WB2Se3S (space group P3m1, trigonal)
functional: rev-vdW-DF2
net spin moment: 0.00 μ_B/atom

PbBrCl3 (space group P2_1/m, monoclinic)
functional: a fit to the RPA's screening (on r2SCAN's bands)
range-separation parameter of the model dielectric function: 1.16 Å⁻¹

SrPtAl2 (space group Cmcm, orthorhombic)
functional: DFT-r2SCAN
theoretical density: 6.26 g/cm^3
formation energy with respect to competing phases: -34 meV atom⁻¹
cohesive energy (E_coh): 4.55 eV per atom
density of states at the Fermi energy: 0.45 per eV per atom

scandium oxide (space group R-3c, rhombohedral)
functional: DFT-r2SCAN
remark: without LO-TO splitting
top zone-centre optical mode: 649 cm-1
lab value: Sc2O3 (Ia-3): highest zone-centre phonon 669 cm⁻¹ (powder, Raman)

LiBePdBr5 (space group Pm)
functional: DFT-HSE06
theoretical smallest direct gap: 2.51 eV

Tc3Fe2RuGe2 (space group P-4m2, tetragonal)
functional: DFT-r2SCAN
theoretical density: 10.13 g/cm^3
formation energy with respect to competing phases: 10 meV atom⁻¹
cohesive energy (E_coh): 5.40 eV per atom
density of states at the Fermi energy: 0.65 per eV per atom

Y3ThIrBr5 (space group Cm)
functional: r2SCAN+rVV10
V/N: 30.6 Å^3/atom

Pd6As (space group P4/mmm, tetragonal)
functional: DFT-r2SCAN
flat-surface absorptance averaged over the solar spectrum: 36 %
negative of the ratio of the real to the imaginary part of the permittivity at 532 nm: 0.20
reflectance at 532 nm: 55 %
daylight transmittance at a film thickness of 10 nm: 26 %
polarization contrast in reflectance at 532 nm: 3 points